Simulation summary

DFT (r2SCAN) predicts that rhombohedral Bi2CaO6Ti in R3, no. 146 (remark: doubtful) has a hole mass (harmonic mean over directions) of 2.589 m_e.
PET-MAD-S 1.6 (machine-learned potential) predicts that tetragonal ordered PbSn0.5Si0.5As2 in I-4, no. 82 has an energy of formation of 0.03 eV/atom.
MACE-MPA-0 (machine-learned potential) gives rhombohedral GaNiO6Si2 in R3, no. 146 (R3 ordered phase, 46% dissimilar pairs) (remark: doubtful: a label or description may not fit the structure that was computed) an energy relative to the R3 order with 100% unlike pairs of -153.5 meV/atom.
DFT-PBEsol predicts that 3C-CSi in F-43m, no. 216 (+1% biaxial strain parallel to (111)) has a mean electron mass of 0.29 m_e. Experiment gives unstrained CSi (cubic, F-43m) an electron mass of 0.345 m_e (average mass at X valley).
MGGAC gives monoclinic As2BaMnO8 in C2/m, no. 12 a net moment of 0.25 μB/atom.
BEEF-vdW predicts that trigonal AlGa2NSb2 in P3m1, no. 156 has a volume of 24.2 Å³/atom.
sX-LDA gives trigonal HfMoS6V in P312, no. 149 a calculated band gap of 0.00 eV.
PBE0 predicts that orthorhombic ordered Zr0.5Ti0.5O2 in Pmmm, no. 47 has a calculated band gap of 4.16 eV. As measured, Zr0.5Ti0.5O2 (alloy, Pbcn) has a band gap of 3.65 eV (diffuse reflectance at room temperature).
PET-OMAD-S (machine-learned potential) gives tetragonal PtRu in P4/mmm, no. 123 (strained +1.12% in shear between [001] and [100]) (remark: without LO-TO splitting) a top optical phonon of 207 cm-1.
r2SCAN+D4 predicts that triclinic C12H16Cl2AuN4O2 in P-1, no. 2 has a calculated band gap of 0.00 eV.
DFT (LDA) gives monoclinic HgKTe in C2/m, no. 12 a calculated smallest direct gap of 0.463 eV.
MS2 gives tetragonal CdMnSi in P4/nmm, no. 129 (lattice fixed to that of MgMnSi) a net moment of 0.68 μB/atom.
r2SCAN+rVV10 gives orthorhombic C4H16Cl6N2Pt in Immm, no. 71 (uniaxial strain ∥ [100]: -2.4%) (remark: doubtful) a hole mass (harmonic mean over directions) of 4.795 m_e.
SevenNet-0 (machine-learned potential) predicts that C54 TiGe2 in Fddd (+3% uniaxial strain along [100]) has a volume of 16.3 Å³/atom. In experiments on unstrained TiGe2 (Fddd), the volume is 15.97 Å³/atom (diffraction).
DFT (r2SCAN) predicts that monoclinic ordered Si0.5Ge0.3Sn0.2 in Cm, no. 8 (uniaxial strain ∥ [001]: +0.75%) has a longest distance from Sn to its first shell of neighbours of 2.638 Å and a mean transverse strain of -0.121 %.
LAK predicts that Pd in Fm-3m has a calculated band gap of 0.00 eV. Experiment gives it a band gap of 0 eV (a metal, no gap).